First-principles data

HSEsol run on cuprite copper(I) oxide, (111) face, film thickness 12.2 Å finished: calculated E_gap = 1.85 eV [observed: bulk Cu2O (cuprite, Pn-3m): band gap 2.17 eV (single crystal, 1.2 K, optical absorption)]
HSE06 run on Ti4N4SO in Cm, no. 8 finished: calculated E_gap = 2.78 eV
HSE06 run on Ca2Mg2CdO5 in Immm, no. 71 finished: calculated E_gap = 3.62 eV
PBEsol run on rhombohedral LN in R3c, no. 161 finished: calculated E_gap = 3.47 eV [observed: band gap 4.0 eV (approximate)]
HSE06 run on TiGe2O6 in C2, no. 5 finished: calculated E_gap = 5.79 eV
HSEsol run on wurtzite InN in P63mc, (10-10) surface, 9.3 Å film finished: calculated E_gap = 0.98 eV [observed: bulk InN (P63mc): band gap 0.72 eV]
HSE06 run on CaB2C2 in I4/mcm, no. 140 finished: calculated E_gap = 1.03 eV
LDA run on bismuth iodide in P-31m, no. 162, 2D sheet, layer number N = 1 finished: calculated E_gap = 2.41 eV [observed: BiI3 (6-layer polytype, R-3): band gap 2.8 eV (film, 1 layer, scanning tunnelling spectroscopy)]